First-principles data

Formula; Space group; Case; lab value; Method; Remark; Volume [Å3/atom]
AlGa2P3; Cm, #8; under biaxial strain of -1% in the (010) plane; -; GFN1-xTB (tight binding); -; 21.8
Cd2S3Se3Zn4; P3m1, #156; -; -; Stillinger-Weber (force field); -; 22.9
tetragonal Mo5Si3; I4/mcm, #140; +1.5% axial strain in the [110] direction; unstrained Mo5Si3 (I4/mcm): volume = 14.17 Å³/atom (diffraction); r2SCAN meta-GGA; -; 14.3
P; Pm-3m; at 10 GPa; P (Cmce) at ambient pressure: volume = 19.03 Å³/atom (293 K, diffraction); HSE06+D3(BJ); -; 12.6
AgAlS2; P3m1; +1% uniaxial strain along [11-20]; unstrained AgAlS2 (P3m1): volume = 18.14 Å³/atom (diffraction); DFT (PBEsol); -; 18.0
HfKO6TiY; F-43m, #216; under 2 GPa; -; HSE06 hybrid DFT; -; 12.4
Cl2CrF; Immm, #71; under biaxial strain of -1% in the (001) plane; -; rev-vdW-DF2; -; 18.5
Au2In3Sb2; Fmm2, #42; -; -; DFT (PBEsol); -; 22.8
Si2Ta; C2/m, #12; -3% axial strain in the [001] direction; unstrained Si2Ta (P6422): volume = 14.47 Å³/atom (diffraction); r2SCAN meta-GGA; -; 16.0
Hf2NbS10Zr2; P3m1, #156; under 2 GPa; -; rev-vdW-DF2; -; 20.5
hcp Al; P63/mmc; -0.8% uniaxial strain along [0001]; unstrained Al (Fm-3m): volume = 16.60 Å³/atom (diffraction); r2SCAN+D3(BJ); doubtful: the k-mesh, or the interpolation on it, may be too coarse; 15.5
AgAuLa; I4mm, #107; -; -; MACE-MPA-0 (machine-learned potential); -; 24.4
CdHg2MgSe4; P3m1, #156; under biaxial strain of -3% in the (0001) plane; -; DFT-LDA; -; 26.4
CaO6Sn2Sr; P4/mmm, #123; -; -; rigid-ion Morse (force field); -; 13.2
BiP3Y4; Pm-3m, #221; -; -; Hartree-Fock; -; 27.5
CdHgMg2Te4; P3m1, #156; -; -; DFT (PBEsol); -; 33.9
GaIr2Zn; Fm-3m, #225; -; -; TM; -; 13.5
S2Sc6Zn; P-62m, #189; -; -; DFT (PBEsol); -; 18.4
Bi8Ga3In5; C2/m, #12; -; -; r2SCAN meta-GGA; -; 28.9
AgBi4Pd3Sr2; P-4m2, #115; -; -; r2SCAN meta-GGA; -; 26.2
AlAs2In; P3m1, #156; under biaxial strain of -1% in the (11-20) plane; -; LAK; -; 26.2
GeIrTi; Pnma, #62; -; -; r2SCAN meta-GGA; -; 15.2
Ag2CdS2; P21/c, #14; -; -; r2SCAN meta-GGA; -; 20.6
Cl6Fr2Te; Fm-3m, #225; -; -; PET-MAD-S 1.6 (machine-learned potential); -; 31.6
C2CuRb; P42/mmc, #131; -; volume = 25.13 Å³/atom (diffraction); BEEF-vdW; -; 26.6
Ga5RhU; P4/mmm, #123; -; -; r2SCAN meta-GGA; -; 17.6
Cu3MoTe4; P-43m, #215; -; -; r2SCAN meta-GGA; -; 25.6
CdB2O4; I4/m; -2.4% uniaxial strain along [001]; -; DFT-LDA; -; 9.3
Ir3W2Zn; P4/mmm, #123; -; -; r2SCAN meta-GGA; -; 14.6
Cd4Cs2KP4Rb; C2/m, #12; -; -; r2SCAN meta-GGA; -; 30.9
Ga3AlAsSb3; R3m; -; -; r2SCAN meta-GGA; -; 27.5
RuSiZr; Pnma, #62; -2.4% axial strain in the [001] direction; unstrained RuSiZr (P-62m): volume = 15.78 Å³/atom (diffraction); DFT (PBEsol); -; 15.8